First-principles data

| formula | symmetry | theory | average volume per atom [Å³ per atom] | experiment |
|---|---|---|---|---|
| tetragonal TaWSi4 | P4/mmm | PET-OMAD-S (machine-learned potential) | 13.9 | - |
| cubic Laves phase Rh2La | - | PET-MAD-S 1.6 (machine-learned potential) | 18.8 | volume 18.63 Å³/atom (diffraction) |